At the SevenNet-l3i5 (machine-learned potential) level, Hf₃PO [Cmcm, No. 63] shows a softest optical mode frequency at q = 0 (negative if unstable) of 65.73 1/cm. At the MACE-MPA-0 (machine-learned potential) level, Tl₂AsBi [I-42d, No. 122] shows an E_form of 0.16 eV atom⁻¹. At the GGA-PBEsol level, KYbS2 [P63/mmc] (remark: 4f levels left out) shows a Hill-averaged shear modulus GH of 31.33 GPa, a VRH Young's modulus of 77.59 GPa, a single-crystal elastic constant C11 of 98.24 GPa, a single-crystal elastic constant C12 of 30.47 GPa and a single-crystal elastic constant C13 of 25.54 GPa. According to HSE06+D3, CHF3 [P63] (at 3 GPa) has a lattice parameter a of 4.915 angstrom, a c-axis lattice parameter of 4.794 angstrom, a density of 2.318 g/cm^3, an average nearest-neighbor distance ⟨dNN⟩ of 1.237 angstrom and an average distance from the F site to its first coordination shell of 1.340 angstrom. According to r²SCAN, FeCo₄Pt [F-43m, No. 216] has a volume of 12.0 A^3/atom. At the HSEsol level, AgScSeS [R3m, No. 160] shows a calculated direct band gap of 2.672 eV and a directionally averaged hole effective mass (harmonic mean) of 0.318 m_0. As measured, Te (P3121) at ambient pressure has a volume of 33.99 Å³/atom (diffraction). According to PET-OMAD-S (machine-learned potential), Te [Pm-3m, No. 221] (pressure: 1.5 GPa) has a volume of 30.3 A^3/atom. At the LDA level, UAuCu₄ [F-43m, No. 216] (uniaxially strained by +0.8% along [001]) (remark: not the ground state) shows a magnetic moment per atom of 0.20 Bohr magnetons per atom.